Relaxed structures from a DFT study of Ag on Ta's site in LiTaO3 (R3c)

They can include metastable forms and reference structures, such as a clean host or a free molecule. Learned potentials proposed many of the starting structures, and made any amorphous part.

A periodic cell (1 Ag, 16 Li, 48 O and 15 Ta atoms, charge +4, net moment 2 μB), relaxed in DD-RSH-CAM with forces of up to 0.14 eV/Å left:
80
Lattice="5.1374 -8.8982 0 -5.1374 -8.8982 0 -5.1374 -2.9661 -9.201" pbc="T T T"
Li -7.603 -16.194 -9.131
Li -5.159 -11.886 -9.142
O -0.598 -12.606 -8.713
Ta -2.589 -10.274 -8.604
Ta -5.186 -6.269 -8.573
Ta -5.089 -14.836 -8.463
Ta -7.712 -10.379 -8.398
O -1.54 -12.068 -7.836
O -4.156 -19.399 -7.468
O -4.014 -16.088 -7.497
O -6.72 -15.165 -7.484
O -4.09 -10.694 -7.475
O -4.091 -7.316 -7.473
O -4.554 -13.33 -7.437
O -6.693 -11.667 -7.416
O -1.903 -8.971 -7.433
O -7.028 -8.83 -7.441
O -1.444 -14.971 -7.323
Li -5.065 -17.765 -7.098
Li -2.658 -13.486 -6.895
Li -7.303 -13.486 -6.751
Li -5.114 -8.974 -6.842
Ag 0.096 -11.904 -6.301
Ta -5.068 -11.838 -6.168
Ta -2.519 -16.327 -6.134
Ta -2.556 -7.445 -6.149
O -3.103 -14.73 -5.191
O -5.705 -10.342 -5.163
O -0.91 -7.648 -5.159
O -3.112 -5.876 -5.233
O -3.289 -3.108 -5.153
O -3.565 -17.55 -5.131
O -0.861 -13.27 -5.064
O -6.152 -13.126 -5.138
O -3.497 -12.116 -5.134
O -0.885 -10.201 -5.083
O -3.56 -8.712 -5.142
O -6.058 -7.649 -5.1
Li -7.665 -10.263 -4.864
Li -5.076 -14.783 -4.812
Li -2.685 -10.436 -4.492
Li -5.043 -5.984 -4.534
Ta -5.109 -8.892 -3.876
Ta -2.631 -13.38 -3.764
Ta -0.046 -8.796 -3.847
Ta -2.484 -4.503 -3.773
O 0.931 -13.586 -2.963
O 0.945 -10.265 -2.987
Li -5.135 -11.816 -2.85
O -1.559 -18.107 -2.804
O -1.574 -14.636 -2.83
O -4.238 -13.547 -2.826
O -1.973 -11.82 -2.847
O -4.104 -10.169 -2.817
O -4.535 -7.427 -2.783
O 0.72 -7.355 -2.839
O -1.548 -5.839 -2.838
O -1.916 -3.011 -2.751
O -1.558 -9.069 -2.744
Li -2.427 -16.351 -2.381
Li -0.09 -11.91 -2.258
Li -2.611 -7.46 -2.158
Ta 2.354 -10.354 -1.717
Ta 0.024 -14.77 -1.566
Ta -0.009 -6.059 -1.602
Ta -2.544 -10.357 -1.514
Li -4.992 -8.636 -1.005
O 1.918 -8.835 -0.692
O -1.03 -16.089 -0.627
O -0.603 -13.29 -0.577
O 1.523 -11.68 -0.616
O -3.128 -8.806 -0.586
O -3.508 -6.155 -0.578
O -0.952 -10.628 -0.527
O -0.946 -7.243 -0.533
O 1.621 -6.079 -0.51
O -0.743 -4.498 -0.542
O -3.65 -11.53 -0.368
O -1.123 -1.725 -0.353
Li 2.416 -13.394 -0.004

A periodic cell (16 Li, 48 O and 16 Ta atoms), relaxed in DD-RSH-CAM with forces of up to 0.14 eV/Å left:
80
Lattice="5.1374 -8.8982 0 -5.1374 -8.8982 0 -5.1374 -2.9661 -9.201" pbc="T T T"
Li -5.129 -11.869 -9.178
Li 0.002 -11.859 -9.163
Li -7.704 -7.419 -9.195
Li -2.569 -7.405 -9.183
Ta -5.142 -14.831 -8.475
Ta -7.709 -10.384 -8.474
Ta -2.573 -10.38 -8.475
Ta -5.149 -5.933 -8.473
O -4.2 -19.513 -7.517
O -4.126 -16.112 -7.501
O -6.763 -15.063 -7.511
O -1.624 -15.052 -7.501
O -4.535 -13.297 -7.516
O -6.699 -11.666 -7.499
O -1.551 -11.664 -7.509
O -4.197 -10.613 -7.51
O -1.958 -8.854 -7.509
O -7.099 -8.845 -7.513
O -4.125 -7.216 -7.505
O -4.529 -4.398 -7.517
Li -2.561 -13.355 -6.851
Li -5.147 -8.903 -6.879
Li -0.015 -8.91 -6.863
Li -2.576 -4.437 -6.87
Ta -2.573 -16.318 -6.174
Ta -5.141 -11.868 -6.173
Ta -0.001 -11.866 -6.176
Ta -2.571 -7.421 -6.176
O -3.584 -17.599 -5.207
O -3.18 -14.778 -5.215
O -6.152 -13.157 -5.208
O -1.02 -13.152 -5.212
O -3.511 -12.092 -5.21
O -5.741 -10.332 -5.214
O -0.604 -10.33 -5.219
O -3.585 -8.7 -5.205
O -6.084 -7.641 -5.204
O -0.942 -7.638 -5.208
O -3.175 -5.885 -5.216
O -3.51 -3.198 -5.213
Li -5.145 -14.839 -4.638
Li -0.012 -14.827 -4.59
Li -2.565 -10.394 -4.58
Li -2.563 -1.503 -4.553
Ta -2.581 -13.351 -3.871
Ta -5.142 -8.898 -3.87
Ta -0.006 -8.897 -3.874
Ta -2.575 -4.455 -3.873
O -1.628 -18.023 -2.91
O -1.554 -14.633 -2.911
O -4.191 -13.575 -2.899
O 0.942 -13.574 -2.907
O -1.96 -11.816 -2.917
O -4.129 -10.185 -2.9
O 1.007 -10.187 -2.906
O -1.627 -9.13 -2.913
O -4.526 -7.369 -2.908
O 0.605 -7.371 -2.908
O -1.559 -5.73 -2.9
O -1.966 -2.913 -2.926
Li -0.003 -11.859 -2.303
Li -2.586 -7.434 -2.259
Li 2.58 -7.422 -2.27
Li -0.012 -2.947 -2.24
Ta -0.002 -14.831 -1.574
Ta -2.569 -10.385 -1.576
Ta 2.564 -10.385 -1.576
Ta -0.002 -5.934 -1.576
O -1.019 -16.116 -0.613
O -0.61 -13.3 -0.613
O -3.582 -11.671 -0.61
O 1.56 -11.672 -0.605
O -0.945 -10.612 -0.609
O 1.962 -8.852 -0.616
O -3.171 -8.848 -0.618
O -1.018 -7.218 -0.603
O -3.515 -6.159 -0.607
O 1.623 -6.166 -0.604
O -0.608 -4.398 -0.61
O -0.944 -1.72 -0.619

A periodic cell (1 Ag, 16 Li, 48 O and 15 Ta atoms, charge +2), relaxed in HSE06 with forces of up to 0.26 eV/Å left:
80
Lattice="5.1374 -8.8982 0 -5.1374 -8.8982 0 -5.1374 -2.9661 -9.201" pbc="T T T"
Li -7.694 -16.288 -9.169
Li -2.581 -16.324 -9.192
Li -5.109 -11.916 -9.172
Ta -5.139 -14.851 -8.487
Ta -7.71 -10.382 -8.467
Ta -2.586 -10.365 -8.513
Ta -5.144 -5.938 -8.511
O -1.632 -11.828 -7.697
O -4.286 -19.348 -7.605
O -4.397 -4.359 -7.643
O -4.104 -16.088 -7.471
O -6.772 -15.074 -7.522
O -1.601 -14.989 -7.503
O -4.565 -13.293 -7.513
O -4.218 -10.616 -7.522
O -1.965 -8.869 -7.524
O -7.064 -8.828 -7.515
O -4.134 -7.222 -7.508
O -6.775 -11.675 -7.421
Li -7.659 -13.411 -7.036
Li -2.681 -13.384 -7.023
Li -5.13 -8.905 -6.879
Li -0.016 -8.836 -6.858
Ag -0.075 -11.757 -6.476
Ta -2.509 -16.314 -6.185
Ta -5.133 -11.851 -6.179
Ta -2.585 -7.429 -6.195
O -0.759 -10.129 -5.382
O -3.54 -17.554 -5.177
O -3.031 -14.686 -5.23
O -6.198 -13.141 -5.194
O -3.459 -12.113 -5.228
O -5.748 -10.334 -5.206
O -3.561 -8.719 -5.205
O -6.029 -7.639 -5.211
O -0.932 -7.614 -5.222
O -3.179 -5.857 -5.22
O -0.367 -13.023 -4.999
Li -5.076 -14.841 -4.774
O 0.765 -12.299 -4.756
Li -2.571 -10.407 -4.585
Li -5.041 -6.104 -4.488
Li -2.466 -19.07 -4.434
Ta -5.105 -8.916 -3.865
Ta 0.009 -8.844 -3.864
Ta -2.689 -13.328 -3.783
Ta -2.501 -4.603 -3.801
O 1.004 -10.18 -2.954
O -2.036 -2.921 -3.026
O -1.623 -18.032 -2.929
O -1.533 -14.589 -2.939
O -4.257 -13.516 -2.87
O -1.919 -11.794 -2.949
O -4.108 -10.214 -2.905
O -1.609 -9.094 -2.903
O -4.51 -7.378 -2.903
O 0.652 -7.315 -2.916
O 1.014 -13.647 -2.812
O -1.556 -5.846 -2.848
Li -2.522 -16.331 -2.311
Li 0.02 -11.873 -2.311
Li -0.063 -2.908 -2.268
Li -2.614 -7.489 -2.23
Ta -2.541 -10.385 -1.579
Ta 2.54 -10.389 -1.591
Ta 0.002 -14.839 -1.546
Ta 0.002 -5.983 -1.508
O -1.046 -16.161 -0.66
O 1.907 -8.855 -0.653
O -0.935 -1.751 -0.696
O -0.633 -13.314 -0.594
O -3.555 -11.684 -0.608
O 1.563 -11.698 -0.617
O -0.92 -10.604 -0.61
O -3.158 -8.835 -0.627
O -3.493 -6.161 -0.586
O 1.66 -6.125 -0.614
O -0.634 -4.422 -0.605
O -0.968 -7.271 -0.542
Li -5.141 -8.935 -0.144

A periodic cell (1 Ag, 16 Li, 48 O and 15 Ta atoms, charge -1, net moment 1 μB), relaxed in HSE06 with forces of up to 0.30 eV/Å left:
80
Lattice="5.1374 -8.8982 0 -5.1374 -8.8982 0 -5.1374 -2.9661 -9.201" pbc="T T T"
Li -5.134 -11.859 -9.178
Li -7.695 -7.422 -9.184
Li -2.567 -7.444 -9.193
Li -5.111 -3.034 -9.043
Ta -5.141 -14.834 -8.474
Ta -7.707 -10.387 -8.475
Ta -2.561 -10.387 -8.474
Ta -5.117 -5.96 -8.482
O -4.39 -4.481 -7.653
O -4.204 -19.465 -7.504
O -4.13 -16.142 -7.509
O -6.769 -15.051 -7.517
O -1.621 -15.05 -7.516
O -4.506 -13.306 -7.516
O -6.696 -11.683 -7.517
O -1.578 -11.716 -7.516
O -4.206 -10.602 -7.521
O -7.069 -8.85 -7.521
O -1.94 -8.852 -7.529
O -4.127 -7.283 -7.528
Li -5.131 -8.91 -6.89
Li -2.626 -4.404 -6.862
Li -2.469 -13.356 -6.827
Li -0.023 -8.975 -6.789
Ta -2.572 -16.314 -6.182
Ta -5.131 -11.875 -6.179
Ag 0.005 -11.863 -6.249
Ta -2.56 -7.412 -6.173
O -3.562 -17.603 -5.199
O -3.175 -14.774 -5.228
O -6.142 -13.167 -5.217
O -1.005 -13.205 -5.207
O -3.511 -12.07 -5.204
O -5.762 -10.332 -5.227
O -0.74 -10.144 -5.213
O -3.574 -8.715 -5.215
O -6.066 -7.629 -5.215
O -0.943 -7.574 -5.193
O -3.213 -5.884 -5.229
O -3.465 -3.158 -5.197
Li -2.59 -10.391 -4.591
Li 2.531 -10.385 -4.621
Li -5.131 -5.903 -4.643
Li 0.009 -5.896 -4.532
Ta -2.524 -13.328 -3.895
Ta -5.146 -8.893 -3.886
Ta -0.014 -8.921 -3.871
Ta -2.609 -4.425 -3.904
O -1.632 -18.012 -2.914
O -1.566 -14.654 -2.9
O -4.185 -13.562 -2.934
O 0.932 -13.568 -2.901
O -1.919 -11.799 -2.925
O -4.118 -10.195 -2.927
O 0.999 -10.208 -2.914
O -1.629 -9.079 -2.859
O -4.505 -7.372 -2.916
O 0.635 -7.351 -2.929
O -1.564 -5.739 -2.93
O -1.936 -2.918 -2.919
Li 0.006 -11.868 -2.284
Li -2.557 -7.405 -2.269
Li 2.553 -7.41 -2.259
Li 0.026 -2.996 -2.267
Ta -0.007 -14.848 -1.578
Ta -2.574 -10.382 -1.575
Ta 2.586 -10.394 -1.579
Ta -0.001 -5.939 -1.609
O -3.573 -11.732 -0.677
O -0.637 -4.42 -0.653
O -1.007 -16.146 -0.614
O -0.622 -13.308 -0.617
O 1.56 -11.691 -0.619
O -0.941 -10.603 -0.601
O -3.202 -8.86 -0.607
O 1.949 -8.862 -0.614
O -1.014 -7.235 -0.616
O -3.511 -6.156 -0.603
O 1.634 -6.168 -0.619
O -0.935 -1.717 -0.625

A periodic cell (1 Ag, 16 Li, 48 O and 15 Ta atoms, charge -3, net moment 1 μB), relaxed in HSE06 with forces of up to 0.13 eV/Å left:
80
Lattice="5.1374 -8.8982 0 -5.1374 -8.8982 0 -5.1374 -2.9661 -9.201" pbc="T T T"
Li -7.658 -7.412 -9.198
Li 0.022 -11.828 -8.943
Ta -5.139 -14.833 -8.476
Ta -2.576 -10.389 -8.471
Ta -7.694 -10.338 -8.499
Ta -5.127 -5.922 -8.468
O -4.195 -19.268 -7.74
O -1.66 -11.727 -7.597
O -4.413 -4.455 -7.603
O -4.139 -16.142 -7.521
O -6.776 -15.034 -7.514
O -1.645 -15.047 -7.516
O -4.498 -13.304 -7.524
O -6.695 -11.674 -7.51
O -4.232 -10.582 -7.52
O -7.03 -8.815 -7.535
O -1.95 -8.842 -7.515
O -4.133 -7.258 -7.515
Li -5.139 -8.893 -6.913
Li -2.441 -13.322 -6.801
Li -0.042 -9.012 -6.825
Li -2.643 -4.332 -6.814
Ta -2.6 -16.305 -6.169
Ta -5.138 -11.893 -6.18
Ag 0.013 -11.859 -6.18
Ta -2.554 -7.397 -6.175
O -3.563 -17.648 -5.224
O -3.314 -14.858 -5.197
O -1.162 -13.496 -5.156
O -6.096 -13.198 -5.209
O -3.5 -12.073 -5.219
O -5.757 -10.344 -5.211
O -0.727 -10.181 -5.169
O -3.579 -8.711 -5.209
O -6.088 -7.645 -5.205
O -0.944 -7.572 -5.204
O -3.215 -5.888 -5.216
O -3.298 -3.153 -5.158
Li -2.574 -19.272 -4.622
Li -2.554 -10.405 -4.617
Li -5.133 -5.954 -4.602
Li -0.027 -5.929 -4.487
Ta -2.496 -13.37 -3.91
Ta -0.029 -8.957 -3.905
Ta -5.141 -8.907 -3.89
Ta -2.611 -4.386 -3.901
O -1.639 -18.019 -2.919
O -4.242 -13.572 -2.943
O 0.893 -13.548 -2.932
O -1.923 -11.813 -2.924
O -4.135 -10.207 -2.919
O 1.007 -10.223 -2.907
O -1.645 -9.086 -2.864
O -4.519 -7.37 -2.933
O 0.634 -7.37 -2.936
O -1.56 -5.761 -2.946
O -1.612 -14.681 -2.801
O -1.905 -2.94 -2.839
Li -0.009 -11.861 -2.303
Li -2.535 -7.365 -2.256
Li 0.025 -3.024 -2.251
Li 2.508 -7.407 -2.235
Ta 0.007 -5.915 -1.653
Ta -0.005 -14.847 -1.572
Ta -2.574 -10.377 -1.582
Ta 2.585 -10.381 -1.573
O -3.573 -11.715 -0.65
O 1.914 -8.839 -0.655
O -0.998 -7.243 -0.672
O -3.439 -6.102 -0.724
O -0.992 -16.14 -0.6
O -0.619 -13.303 -0.604
O 1.56 -11.682 -0.603
O -0.933 -10.602 -0.611
O -3.188 -8.865 -0.622
O 1.633 -6.152 -0.636
O -0.62 -4.396 -0.636
O -0.94 -1.679 -0.598
Li -0.02 -8.855 -0.002
Li 2.546 -4.48 -0.007

A periodic cell (1 Ag, 16 Li, 48 O and 15 Ta atoms, charge +2), relaxed in DD-RSH-CAM with forces of up to 0.15 eV/Å left:
80
Lattice="5.1374 -8.8982 0 -5.1374 -8.8982 0 -5.1374 -2.9661 -9.201" pbc="T T T"
Li -7.694 -16.263 -9.151
Li -2.573 -16.312 -9.188
Li -5.089 -11.936 -9.186
Ta -5.141 -14.849 -8.494
Ta -7.697 -10.381 -8.477
Ta -2.595 -10.35 -8.508
Ta -5.132 -5.907 -8.495
O -1.621 -11.778 -7.662
O -4.297 -19.347 -7.618
O -4.464 -4.319 -7.607
O -4.094 -16.063 -7.475
O -6.77 -15.077 -7.529
O -1.597 -15.008 -7.51
O -4.589 -13.282 -7.518
O -4.208 -10.628 -7.514
O -1.991 -8.856 -7.521
O -7.081 -8.834 -7.517
O -4.121 -7.178 -7.5
O -6.788 -11.659 -7.41
Li -7.68 -13.417 -7.062
Li -2.69 -13.388 -7.035
Li -5.126 -8.889 -6.858
Li -0.04 -8.851 -6.867
Ag -0.06 -11.729 -6.47
Ta -2.508 -16.313 -6.194
Ta -5.139 -11.857 -6.175
Ta -2.574 -7.415 -6.188
O -0.715 -10.224 -5.405
O -3.553 -17.545 -5.193
O -3.004 -14.689 -5.231
O -6.21 -13.122 -5.183
O -3.479 -12.133 -5.219
O -5.724 -10.331 -5.202
O -3.57 -8.695 -5.205
O -6.04 -7.658 -5.214
O -0.931 -7.619 -5.234
O -3.162 -5.857 -5.206
O -0.338 -13.007 -4.999
O 0.784 -12.318 -4.791
Li -5.087 -14.891 -4.7
Li -2.542 -10.403 -4.648
Li -5.045 -6.114 -4.508
Li -2.434 -19.053 -4.421
Ta -5.099 -8.919 -3.863
Ta 0.013 -8.874 -3.898
Ta -2.699 -13.339 -3.777
Ta -2.496 -4.601 -3.789
O 1.018 -10.172 -2.955
O -1.61 -9.142 -2.951
O -2.045 -2.925 -3.01
O -1.619 -18.045 -2.934
O -1.532 -14.583 -2.937
O -4.262 -13.553 -2.874
O -1.937 -11.816 -2.937
O -4.107 -10.203 -2.897
O -4.527 -7.375 -2.906
O 0.608 -7.348 -2.926
O 1.013 -13.644 -2.813
O -1.556 -5.837 -2.834
Li 0.024 -11.866 -2.354
Li -2.516 -16.338 -2.348
Li -2.62 -7.521 -2.276
Li -0.055 -2.903 -2.248
Ta -2.536 -10.388 -1.585
Ta 2.542 -10.387 -1.587
Ta -0.001 -14.834 -1.547
Ta -0.001 -5.984 -1.497
O -1.052 -16.14 -0.65
O -0.942 -1.76 -0.687
O -0.621 -13.317 -0.583
O -3.561 -11.656 -0.604
O 1.555 -11.677 -0.612
O -0.925 -10.61 -0.616
O 1.932 -8.863 -0.636
O -3.128 -8.83 -0.639
O -3.514 -6.17 -0.577
O 1.646 -6.142 -0.612
O -0.599 -4.423 -0.596
O -0.975 -7.26 -0.527
Li -5.154 -8.904 -0.092

A periodic cell (1 Ag, 16 Li, 48 O and 15 Ta atoms, charge +2), relaxed in DD-RSH-CAM with forces of up to 0.24 eV/Å left:
80
Lattice="5.1374 -8.8982 0 -5.1374 -8.8982 0 -5.1374 -2.9661 -9.201" pbc="T T T"
Li -7.691 -16.252 -9.177
Li -5.114 -11.926 -9.187
Ta -5.137 -14.843 -8.497
Ta -7.698 -10.363 -8.473
Ta -2.617 -10.359 -8.516
Ta -5.13 -5.924 -8.51
O -1.754 -11.886 -7.753
O -4.268 -19.238 -7.659
O -4.411 -4.368 -7.697
O -4.064 -16.042 -7.487
O -6.759 -15.113 -7.522
O -1.571 -15.003 -7.492
O -4.607 -13.286 -7.513
O -4.239 -10.623 -7.525
O -7.065 -8.822 -7.505
O -4.095 -7.208 -7.521
O -6.795 -11.664 -7.422
O -1.941 -8.953 -7.449
Li -7.667 -13.417 -7.124
Li -2.714 -13.416 -7.021
Li -5.079 -17.667 -6.901
Li -5.134 -8.9 -6.867
Ag -0.114 -11.731 -6.61
Ta -2.498 -16.307 -6.189
Ta -5.157 -11.846 -6.179
Ta -2.586 -7.439 -6.191
O -3.575 -17.523 -5.203
O -3.007 -14.675 -5.226
O -6.221 -13.122 -5.192
O -3.509 -12.13 -5.214
O -5.75 -10.325 -5.209
O -0.803 -10.236 -5.199
O -3.579 -8.715 -5.204
O -0.917 -7.667 -5.234
O -6.033 -7.644 -5.204
O -3.129 -5.917 -5.171
O -0.139 -13.146 -4.939
Li -5.117 -14.847 -4.765
O 0.906 -12.414 -4.84
Li -2.657 -10.421 -4.521
Li -2.49 -19.039 -4.438
Li -5.014 -6.138 -4.448
Ta -5.119 -8.916 -3.874
Ta -2.718 -13.337 -3.769
Ta 0.009 -8.779 -3.817
Ta -2.49 -4.592 -3.775
O -1.918 -11.779 -3.005
O 0.995 -10.183 -3
O -2.044 -2.919 -3.012
O -1.631 -18.044 -2.941
O -1.54 -14.556 -2.913
O -4.088 -10.192 -2.922
O -4.552 -7.383 -2.899
O 0.679 -7.289 -2.898
O 1.046 -13.658 -2.764
O -4.263 -13.509 -2.85
O -1.587 -9.051 -2.847
O -1.519 -5.837 -2.847
Li -2.484 -16.319 -2.303
Li 0.012 -11.873 -2.319
Li -2.639 -7.478 -2.216
Li -0.045 -2.876 -2.244
Ta -2.544 -10.372 -1.582
Ta 2.53 -10.38 -1.6
Ta 0.007 -14.835 -1.534
Ta -0.006 -5.963 -1.482
O -1.06 -16.149 -0.65
O -3.563 -11.682 -0.655
O 1.889 -8.848 -0.694
O -0.955 -1.769 -0.712
O -0.624 -13.327 -0.567
O 1.538 -11.669 -0.625
O -0.937 -10.625 -0.612
O -3.147 -8.845 -0.62
O -3.478 -6.172 -0.62
O 1.646 -6.109 -0.583
O -0.633 -4.422 -0.594
O -0.966 -7.255 -0.54
Li -5.167 -8.934 -0.178
Li 2.552 -13.345 -0.004

A periodic cell (1 Ag, 16 Li, 48 O and 15 Ta atoms, charge -1, net moment 1 μB), relaxed in DD-RSH-CAM with forces of up to 0.33 eV/Å left:
80
Lattice="5.1374 -8.8982 0 -5.1374 -8.8982 0 -5.1374 -2.9661 -9.201" pbc="T T T"
Li -5.138 -11.859 -9.175
Li -7.701 -7.42 -9.183
Li -5.095 -3.065 -9.027
Ta -5.143 -14.835 -8.479
Ta -7.719 -10.394 -8.468
Ta -2.548 -10.41 -8.465
Ta -5.097 -5.968 -8.489
O -4.316 -4.538 -7.754
O -4.184 -19.504 -7.489
O -4.11 -16.114 -7.516
O -6.756 -15.09 -7.514
O -1.595 -15.065 -7.496
O -4.533 -13.307 -7.517
O -6.681 -11.664 -7.514
O -1.559 -11.721 -7.52
O -4.186 -10.623 -7.514
O -7.094 -8.855 -7.51
O -1.943 -8.873 -7.522
O -4.114 -7.303 -7.529
Li -5.135 -8.925 -6.891
Li -2.635 -4.4 -6.876
Li -2.433 -13.355 -6.817
Li 0.001 -8.988 -6.837
Ta -2.575 -16.313 -6.185
Ta -5.131 -11.876 -6.181
Ag 0.005 -11.89 -6.24
Ta -2.576 -7.426 -6.187
O -0.892 -9.969 -5.254
O -3.6 -17.589 -5.203
O -3.163 -14.777 -5.219
O -6.147 -13.154 -5.217
O -1.009 -13.197 -5.191
O -3.518 -12.088 -5.204
O -5.742 -10.336 -5.221
O -3.594 -8.699 -5.21
O -6.086 -7.646 -5.204
O -0.962 -7.618 -5.173
O -3.194 -5.896 -5.236
O -3.49 -3.188 -5.181
Li 0.001 -14.788 -4.659
Li -2.659 -10.386 -4.571
Li 2.505 -10.405 -4.649
Li 0.001 -5.89 -4.537
Ta -2.522 -13.325 -3.897
Ta -5.156 -8.891 -3.886
Ta -2.607 -4.43 -3.908
Ta 0.01 -8.834 -3.798
O -1.917 -11.772 -2.956
O -1.635 -18.021 -2.911
O -1.557 -14.629 -2.885
O -4.17 -13.568 -2.927
O 0.951 -13.592 -2.894
O -4.106 -10.169 -2.93
O 0.982 -10.198 -2.941
O -4.527 -7.376 -2.909
O 0.666 -7.315 -2.915
O -1.539 -5.73 -2.941
O -1.962 -2.918 -2.919
O -1.589 -9.058 -2.806
Li 0.004 -11.879 -2.294
Li -2.559 -7.397 -2.26
Li 0.025 -2.996 -2.278
Li 2.579 -7.395 -2.241
Ta -0.002 -14.847 -1.577
Ta -2.574 -10.392 -1.575
Ta 2.59 -10.4 -1.583
Ta 0 -5.908 -1.579
O -3.573 -11.758 -0.727
O -0.648 -4.403 -0.665
O -1.014 -16.13 -0.609
O -0.601 -13.31 -0.616
O 1.547 -11.67 -0.624
O -0.954 -10.624 -0.594
O -3.175 -8.865 -0.604
O 1.96 -8.861 -0.625
O -1.012 -7.205 -0.611
O -3.517 -6.173 -0.598
O 1.621 -6.174 -0.606
O -0.951 -1.734 -0.63
Li 2.58 -4.488 -0.001

A periodic cell (1 Ag, 16 Li, 48 O and 15 Ta atoms, charge -3, net moment 1 μB), relaxed in DD-RSH-CAM with forces of up to 0.22 eV/Å left:
80
Lattice="5.1374 -8.8982 0 -5.1374 -8.8982 0 -5.1374 -2.9661 -9.201" pbc="T T T"
Li 0.022 -11.826 -8.948
Ta -5.139 -14.834 -8.476
Ta -2.577 -10.39 -8.472
Ta -7.693 -10.336 -8.499
Ta -5.125 -5.921 -8.469
O -4.186 -19.279 -7.744
O -1.653 -11.712 -7.599
O -4.428 -4.455 -7.606
O -4.127 -16.123 -7.52
O -6.765 -15.053 -7.513
O -1.63 -15.06 -7.508
O -4.52 -13.304 -7.522
O -6.69 -11.656 -7.504
O -4.224 -10.596 -7.519
O -7.044 -8.816 -7.534
O -1.968 -8.846 -7.509
O -4.125 -7.244 -7.513
Li -5.139 -8.892 -6.924
Li -2.431 -13.318 -6.805
Li -0.042 -9.02 -6.833
Li -2.649 -4.326 -6.82
Ta -2.601 -16.305 -6.168
Ta -5.138 -11.893 -6.178
Ag 0.015 -11.857 -6.185
Ta -2.552 -7.396 -6.175
O -3.569 -17.636 -5.224
O -3.3 -14.863 -5.191
O -6.101 -13.183 -5.205
O -3.507 -12.086 -5.219
O -5.741 -10.345 -5.208
O -0.71 -10.185 -5.16
O -3.586 -8.695 -5.206
O -6.098 -7.658 -5.202
O -0.954 -7.584 -5.199
O -3.2 -5.889 -5.214
O -3.307 -3.166 -5.15
O -1.169 -13.485 -5.146
Li -7.715 -10.379 -4.634
Li -2.548 -10.405 -4.628
Li -5.136 -5.951 -4.613
Li -0.026 -5.93 -4.493
Ta -2.5 -13.37 -3.905
Ta -0.028 -8.958 -3.906
Ta -5.141 -8.908 -3.89
Ta -2.611 -4.387 -3.901
O -1.629 -18.035 -2.917
O -4.237 -13.584 -2.938
O 0.903 -13.561 -2.929
O -1.939 -11.815 -2.922
O -4.127 -10.189 -2.917
O 1.014 -10.207 -2.904
O -1.632 -9.101 -2.859
O -4.539 -7.37 -2.931
O 0.618 -7.37 -2.933
O -1.552 -5.749 -2.943
O -1.607 -14.665 -2.795
O -1.924 -2.944 -2.833
Li -0.009 -11.861 -2.313
Li -2.532 -7.365 -2.263
Li 0.022 -3.026 -2.257
Li 2.505 -7.404 -2.242
Ta 0.008 -5.914 -1.655
Ta -0.005 -14.846 -1.572
Ta -2.575 -10.378 -1.582
Ta 2.584 -10.38 -1.574
O -3.581 -11.702 -0.651
O 1.93 -8.837 -0.656
O -1.004 -7.228 -0.669
O -3.445 -6.116 -0.725
O -0.999 -16.12 -0.596
O -0.6 -13.305 -0.602
O 1.552 -11.664 -0.6
O -0.943 -10.618 -0.609
O -3.165 -8.867 -0.619
O 1.623 -6.164 -0.634
O -0.605 -4.399 -0.632
O -0.954 -1.698 -0.595
Li -0.021 -8.854 -0.011
Li 2.545 -4.482 -0.017
Li -2.519 -4.445 -0.007

A periodic cell (1 Ag, 16 Li, 48 O and 15 Ta atoms, charge -3, atomic moments summing to 1 μB), relaxed in r2SCAN with forces of up to 0.13 eV/Å left:
80
Lattice="5.1374 -8.8982 0 -5.1374 -8.8982 0 -5.1374 -2.9661 -9.201" pbc="T T T"
Li -5.155 -11.822 -9.19
Li -7.66 -7.413 -9.186
Li -2.591 -7.444 -9.196
Li 0.02 -11.832 -8.935
Ta -5.138 -14.832 -8.479
Ta -2.574 -10.39 -8.47
Ta -7.697 -10.344 -8.498
Ta -5.131 -5.921 -8.467
O -4.207 -19.267 -7.73
O -1.66 -11.747 -7.597
O -4.394 -4.451 -7.606
O -4.148 -16.16 -7.522
O -6.785 -15.018 -7.515
O -1.658 -15.037 -7.52
O -4.478 -13.302 -7.526
O -6.696 -11.691 -7.514
O -4.238 -10.571 -7.521
O -7.02 -8.814 -7.538
O -1.932 -8.836 -7.521
O -4.137 -7.273 -7.518
Li -5.141 -8.893 -6.899
Li -2.451 -13.326 -6.794
Li -0.041 -9.004 -6.815
Li -2.636 -4.337 -6.805
Ta -2.6 -16.302 -6.174
Ta -5.137 -11.893 -6.186
Ag 0.012 -11.86 -6.179
Ta -2.556 -7.397 -6.179
O -3.559 -17.659 -5.224
O -3.327 -14.849 -5.202
O -1.149 -13.505 -5.175
O -6.094 -13.211 -5.209
O -3.492 -12.064 -5.219
O -5.771 -10.341 -5.214
O -0.749 -10.176 -5.181
O -3.572 -8.726 -5.211
O -6.079 -7.633 -5.208
O -0.932 -7.562 -5.206
O -3.227 -5.885 -5.218
O -3.289 -3.138 -5.172
Li -2.572 -19.266 -4.608
Li -2.562 -10.404 -4.602
Li -5.129 -5.956 -4.59
Li -0.028 -5.929 -4.477
Ta -2.497 -13.367 -3.916
Ta -0.028 -8.956 -3.907
Ta -5.141 -8.905 -3.896
Ta -2.614 -4.39 -3.904
O -1.648 -18.004 -2.919
O -4.251 -13.563 -2.944
O 0.882 -13.536 -2.936
O -1.908 -11.807 -2.927
O -4.142 -10.222 -2.92
O 1.005 -10.239 -2.911
O -1.654 -9.073 -2.867
O -4.5 -7.366 -2.936
O 0.65 -7.367 -2.939
O -1.566 -5.775 -2.949
O -1.616 -14.694 -2.809
O -1.89 -2.936 -2.846
Li -0.009 -11.86 -2.292
Li -2.539 -7.366 -2.244
Li 2.511 -7.408 -2.225
Li 0.025 -3.019 -2.241
Ta -0.005 -14.847 -1.578
Ta -2.573 -10.374 -1.585
Ta 2.583 -10.381 -1.575
Ta 0.004 -5.919 -1.649
O -3.567 -11.729 -0.65
O 1.901 -8.836 -0.655
O -0.996 -7.259 -0.672
O -3.432 -6.092 -0.721
O -0.984 -16.158 -0.603
O -0.636 -13.3 -0.608
O 1.568 -11.699 -0.606
O -0.922 -10.59 -0.612
O -3.208 -8.86 -0.625
O 1.645 -6.144 -0.637
O -0.634 -4.391 -0.639
O -0.927 -1.666 -0.6
